PBEsol0 run on Cd2HgS3 (P3m1, no. 156), -1% biaxial strain in the (0001) plane finished: theoretical min. direct gap = 1.895 eV
PET-OMat-S (machine-learned potential) run on CoLiOSe (R3m, no. 160), at 1.5 GPa (remark: without LO-TO splitting) finished: highest-frequency Γ mode without LO–TO splitting = 430 1/cm
DFT (PBE) run on Ge2SrZn2 (I4/mmm, no. 139), -2% biaxial strain in the (001) plane finished: atomic volume = 21 Å^3/atom
rev-vdW-DF2 run on MoS4V (P-6m2, no. 187), +0.5% biaxial strain in the (0001) plane finished: average DOS within approximately ±0.2 eV of the Fermi level = 0.326 states/eV per atom, spin polarization P close to the Fermi level = -37.60 %, largest single-site spin moment (m_max) = 0.693 Bohr magnetons
DFT (PBEsol) run on Ga3InO6 (R32, no. 155) finished: ρ_calc = 6.640 g/cm³, mean NN distance = 1.979 Å, cell length a = 5.146 Å, c lattice constant = 27.48 Å
MACE-MPA-0 (machine-learned potential) run on Co2NiPtSi8 (C2/m, no. 12) finished: ΔEf = -0.4 eV atom⁻¹
DFT (LDA) run on H4K2Na2S3Se (Cm, no. 8), +2.25% shear strain between [100] and [010] finished: theoretical min. direct gap = 2.495 eV
DFT (LDA) run on GaSe (Fm-3m) finished: atomic volume = 20 Å^3/atom; vs measured: GaSe (P63/mmc): volume = 24.24 Å³/atom (diffraction)
PET-MAD-S 1.6 (machine-learned potential) run on Pb3Sn (P-4m2, no. 115) finished: ΔEf = 0.1 eV atom⁻¹
SCAN run on CuPt-ordered As2GaIn (remark: doubtful: it includes the strain energy of another functional's geometry) finished: energy difference ΔE with respect to the Cm phase = 14.64 meV atom⁻¹
PET-OMat-S (machine-learned potential) run on AgAuCuSn (F-43m, no. 216) finished: minimum optical phonon frequency ω_min at the Γ point (imaginary modes negative) = 78.34 1/cm
DFT (LDA) run on BaO6SrZr2 (Amm2, no. 38), -1.5% biaxial strain in the (001) plane finished: longest Zr–X distance (X = first-shell neighbor) = 2.100 Å, lattice strain Δd/d0 of the (001) planes = 1.251 %
SevenNet-l3i5 (machine-learned potential) run on MoN2Zr (P-3m1, no. 164) finished: bulk modulus B = 334 GPa
PET-OMAD-S (machine-learned potential) run on Ga4Al2N5P (P3m1), +2.4% biaxial strain in the (0001) plane finished: strain energy per atom = 13.55 meV atom⁻¹, direction-averaged in-plane stress σip (positive for tension) = 7.079 GPa
hybrid DFT (HSE06) run on AlO4ScZn (R3m, no. 160), +2% biaxial strain in the (0001) plane, other dimensions held finished: theoretical min. direct gap = 4.939 eV
MACE-MPA-0 (machine-learned potential) run on RuFeCoSi (F-43m) finished: minimum optical phonon frequency ω_min at the Γ point (imaginary modes negative) = 210.3 1/cm